DFT results

Crystal & Symmetry & experiment & Theory & Formation energy per atom [eV per atom] \\
\hline
Cu$_{2}$CdGeTe$_{2}$S$_{2}$ & Pmn2$_{1}$, No. 31 & - & DFT (r2SCAN) & -0.34 \\
orthorhombic CaZrO$_{3}$ & Pnma, No. 62 & formation enthalpy -1767 kJ/mol (298 K, Kubaschewski's thermochemical tables) & PBE0 & -3.45 \\
MgFeGe2O6 & C2/c & - & r²SCAN+U & -2.10 \\
Sc2VRe3 & R-3m & - & DFT (r2SCAN) & -0.35 \\
BaNi2F6 & P-31m & - & DFT (r2SCAN) & -2.89 \\
Pm3Nb2N6 & I4/mmm & - & DFT (r2SCAN) & -1.52 \\
TiV$_{2}$O$_{4}$ & Imma, No. 74 & - & r²SCAN+U & -2.63 \\
LaPrS$_{3}$ & Pnma, No. 62 & - & r²SCAN+rVV10 & -2.49 \\